| crystal | space group | system | method | calculated Eg (G0W0) [eV] | experimental value |
|---|---|---|---|---|---|
| AlBO3 | C2/c | - | G₀W₀@r2SCAN | 10.22 | - |
| Mg11CdZn12O24 | Pm | - | G₀W₀@r2SCAN | 4.40 | - |
| GeAs4S8 | F-43m | - | G₀W₀@r2SCAN | 1.49 | - |
| NaTlF4 | P63mc | - | G₀W₀@r2SCAN | 5.67 | - |
| BaSi4O9 | P-6c2 | - | G₀W₀@r2SCAN | 7.65 | - |
| Bi2BaTe2O12 | #147 | - | G₀W₀@r2SCAN | 3.40 | - |
| perovskite ScLaO3 | - | - | G₀W₀@r2SCAN | 6.97 | band gap 6.0 eV (onset of optical conductivity) |
| Cs2LiSiSe | P-42m | - | G₀W₀@r2SCAN | 2.55 | - |
| Sn2Mg6NaK2RbO12 | #12 | - | G₀W₀@r2SCAN | 6.06 | - |
| ZnIn2Te4 | I-4 | - | G₀W₀@r2SCAN | 1.93 | band gap 1.4 eV (indirect, photoconductivity) |
| Ta2W2O11 | R-3m | - | G₀W₀@r2SCAN | 4.82 | - |
| Bi2CaSrNa6O10 | #5 | against: water | G₀W₀@r2SCAN | 3.57 | - |
| KNaTlAlF6 | F-43m | - | G₀W₀@r2SCAN | 8.95 | - |
| Cs3BS3 | P21/c | - | G₀W₀@r2SCAN | 4.57 | - |
| lanthanum actinium nitride LaAcN2 | #8 | - | G₀W₀@r2SCAN | 1.48 | - |
| GaInNa2Ge4N8 | #7 | against: water | G₀W₀@r2SCAN | 3.19 | - |
| BaSiTeO6 | #149 | - | G₀W₀@r2SCAN | 6.42 | - |
| LiRa2PO2N2 | Cmc21 | - | G₀W₀@r2SCAN | 4.31 | - |
| potassium sodium barium oxide K4Na14Ba9O18 | #99 | - | G₀W₀@r2SCAN | 3.89 | - |
| yttrium scandium oxide Y3ScO6 | #146 | - | G₀W₀@r2SCAN | 6.82 | - |